When MgAg2La (Fm-3m, no. 225) is calculated with r²SCAN, the mean atomic volume is 23.6 Å^3/atom.

When Cu3AsS4 (Pmn2_1, no. 31) is calculated with DFT-LDA, the mean atomic volume is 17.3 Å^3/atom. Measurements on Cu3AsS4 (Pmn21) find a volume of 18.46 Å³/atom (diffraction).

We ran MEAM (force field) on MnFeCo2Ni4 (Pmm2) (+0.75% biaxial strain in the (001) plane) and found that its mean atomic volume is 11.3 Å^3/atom.

When Mg5ZnO6 (C2/m, no. 12) is calculated with PBEsol+D3, the mean atomic volume is 9.3 Å^3/atom.

We ran rev-vdW-DF2 on 1T-PdS2 (P-3m1) and found that its mean atomic volume is 17.1 Å^3/atom. Experimentally, PdS2 (Pbca) has a volume of 18.99 Å³/atom (diffraction).

We ran GGA-PBEsol on Ti (Fm-3m) and found that its mean atomic volume is 16.7 Å^3/atom. As measured, Ti (P63/mmc) has a volume of 17.66 Å³/atom (diffraction).

When Hf2Zr2CN3 (Imm2) is calculated with PET-OMAD-S (machine-learned potential), the mean atomic volume is 11.8 Å^3/atom.

When B2 TiZn is calculated with GGA-PBE, the mean atomic volume is 15.5 Å^3/atom.

When HfTaC2 (P4/mmm, no. 123) is calculated with GGA-PBEsol, the mean atomic volume is 11.5 Å^3/atom.

We ran MACE-MPA-0 (machine-learned potential) on NbTe4 (P4/mcc) and found that its mean atomic volume is 29.5 Å^3/atom. As measured, it has a volume of 27.67 Å³/atom (diffraction).

We ran MACE-MPA-0 (machine-learned potential) on HfTiO4 (P21212) and found that its mean atomic volume is 11.5 Å^3/atom.

We ran GGA-PBE on cubic double perovskite Ba2BiTaO6 (-0.75% uniaxial strain along [001]) and found that its mean atomic volume is 16.2 Å^3/atom.

When Ru2RhNi (Pmmm, no. 47) is calculated with WC, the mean atomic volume is 12.9 Å^3/atom.

When Mo2S3Se (Pmn21) is calculated with PBE+D3(BJ), the mean atomic volume is 17.9 Å^3/atom.

When Ni3Cd3Te4 (Pm, no. 6) (-2.4% biaxial strain in the (010) plane) is calculated with PET-OMat-S (machine-learned potential), the mean atomic volume is 23.2 Å^3/atom.

When WSeTe (P6_3mc, no. 186) (-1.5% biaxial strain in the (0001) plane) is calculated with PBE+D3(BJ), the mean atomic volume is 21.4 Å^3/atom.